Calculated properties

[hybrid DFT (HSE06)] cobalt monosilicide (Immm) (remark: without LO-TO splitting): highest phonon wavenumber at q = 0 (without LO–TO splitting) = 519 cm-1; vs experiment: CoSi (P213): highest zone-centre phonon 420 cm⁻¹ (single crystal, infrared reflectivity)